Simulation summary

With revTPSS, we obtain for Ti2PtPdSi4 (space group Pm) (at 2.5 GPa) a density of states within about 0.2 eV of the Fermi level of 0.412 states/eV per atom.

In the lab, unstrained SnS2 (P-3m1) shows an electronic permittivity of 7.6 (in the basal plane). Calculations on stannic sulfide (space group Fd-3m, #227) ((001) in-plane biaxial strain of +0.5%) with DFT (PBE) (remark: doubtful) yield a mean electronic relative permittivity of 6.996.

With TPSS, we obtain for the cadmium zinc sulfide CdZn2S3 (space group P3m1, #156) (-3.6% [1-100] uniaxial strain, lateral dimensions fixed) a hole mass (harmonic mean over directions) of 0.548 m_e, an energy relative to the unstrained cell of 13.06 meV/atom and a uniaxial stress, positive in tension of -3.640 GPa.

Calculations on ordered Hf0.375Ti0.625Si (space group Pmm2, #25) (at 10 GPa) with optB88-vdW yield a density of states within about 0.4 eV of the Fermi level of 0.511 states/eV per atom.